Formula & Symmetry & Case & Functional & Remark & Result & experiment \\
\hline
Ga$_4$TeSe$_2$S & R3m & uniaxial strain ∥ [11$\bar{2}$0]: -0.75% & PBE+D3(BJ) & - & directional harmonic mean hole mass ⟨1/m$_h$*⟩⁻¹ 0.260 mₑ; energy difference ΔE with respect to the unstrained lattice 0.411 meV/atom; σ (uniaxial, tension positive) -0.620 GPa & - \\
Sc2AsPO8 & I-4m2 & +2% uniaxial strain along [100] & DFT (PBE) & doubtful & electron effective mass 0.90 mₑ & - \\
Hf2WMoN4 & C2/m & at 1.5 GPa & DFT (PBE) & - & atomic volume 10.8 Å3/atom & - \\
ordered Sn$_{0.25}$Si$_{0.75}$C & P$\bar{4}$3m & +1% strain along [111], no Poisson relaxation & DFT (PBEsol) & - & ⟨d$_{NN}$⟩ 1.942 angstrom; smallest first-neighbour distance of tin 2.108 angstrom; d$_{max}$ from Sn to its first coordination shell 2.115 angstrom & - \\
NbV$_3$C$_4$ & Pm$\bar{3}$m & - & rev-vdW-DF2 & - & atomic volume 9.6 Å3/atom & - \\
AuSbO$_2$ & P3m1 & - & LAK & doubtful & directional harmonic mean hole mass ⟨1/m$_h$*⟩⁻¹ 1.082 mₑ & - \\
A15 V3Sn & Pm-3n & +1% biaxial strain in the (001) plane & DFT (PBE) & - & atomic volume 15.4 Å3/atom & unstrained V3Sn (Pm-3n): volume 15.23 Å³/atom (diffraction) \\
Mn$_2$PCl & Cm & - & r²SCAN+rVV10 & - & density of states within about 0.4 eV of the Fermi energy 0.417 states/eV per atom; maximum local spin moment 3.777 μB & - \\
PbSc2B2O7 & R32 & +2% uniaxial strain along [0001] & hybrid DFT (HSE06) & - & calculated minimum direct band gap 5.667 eV & - \\
PbV$_2$SnO$_6$ & Fm$\bar{3}$m & - & DFT (PBEsol) & - & net magnetic moment μ 0.06 μB/atom & - \\
Fe$_3$C & Pnma & +0.75% equibiaxial strain in (100) & DFT (PBEsol) & - & a-axis lattice constant 4.923 angstrom; b 6.711 angstrom; c lattice constant 4.425 angstrom; volumetric mass density 8.158 g/cm3; ⟨d$_{NN}$⟩ 1.951 angstrom; smallest first-neighbour distance of iron 1.940 angstrom & Fe3C (Pnma): a = 5.085, b = 6.736, c = 4.514 Å (4 K, diffraction, on the paper's own axes); unstrained Fe3C (cementite, Pnma): density 7.64 g/cm³ \\
CoCu3 & P63/mmc & - & DFT (r2SCAN) & - & net magnetic moment μ 0.43 μB/atom & - \\
TaW$_3$Si$_8$ & Pmmm & - & DFT (PBE) & - & atomic volume 13.9 Å3/atom & - \\
PtCu$_4$ & R$\bar{3}$m & +0.5% equibiaxial strain in (0001) & DFT (r2SCAN) & - & strain perpendicular to the (0001) plane -0.410 % & - \\
TiIrGe$_2$ & Pmn2$_1$ & - & SCAN & doubtful: it includes the strain energy of another functional's geometry & ΔE$_f$ -0.53 eV/atom & - \\
MgCd$_2$ZnTe$_4$ & Pmmm & at p = 3 GPa & DFT (r2SCAN) & - & atomic volume 25.4 Å3/atom & - \\
SnGe$_3$SSe$_3$ & Pm & uniaxial strain ∥ [001]: +1.5% & rev-vdW-DF2 & - & electron effective mass 0.24 mₑ & - \\
Ag3Au3GaSb & R3m & - & DFT (PBEsol) & - & density of states within about 0.2 eV of the Fermi energy 0.253 states/eV per atom & - \\
InGa$_2$AlP$_4$ & Pm & +1% equibiaxial strain in (010) & CHGNet 0.3.0 (machine-learned potential) & - & energy difference ΔE with respect to the unstrained lattice 1.023 meV/atom; average in-plane stress (σ$_{xx}$ + σ$_{yy}$)/2 (tensile > 0) 0.775 GPa & - \\
ordered Sn$_{0.5}$Si$_{0.5}$O$_2$ & Cc & - & DFT (r2SCAN) & doubtful & directional harmonic mean hole mass ⟨1/m$_h$*⟩⁻¹ 5.385 mₑ & - \\
Cu$_2$MnN$_2$ & P$\bar{3}$m1 & - & SevenNet-l3i5 (machine-learned potential) & doubtful: it relaxed to a cell whose proportions differ from the given one's by over 8% & minimum optical phonon frequency ω$_{min}$ at the Γ point (imaginary modes negative) -91.53 cm-1 & - \\
In$_2$NBr & R3m & - & PBE+D3(BJ) & - & electron effective mass 0.10 mₑ & - \\
ordered ZnTe$_{0.75}$S$_{0.25}$ & P$\bar{4}$3m & -1.6% equibiaxial strain in (001) & PBE+D3(BJ) & doubtful & electron effective mass 0.11 mₑ & - \\
V3ReS6Se2 & P3m1 & on the lattice of Mo3ReS6Se2 & PBE+D3(BJ) & - & ⟨d$_{NN}$⟩ 2.380 angstrom; V-site bond length averaged over the 6 nearest neighbours 2.370 angstrom & - \\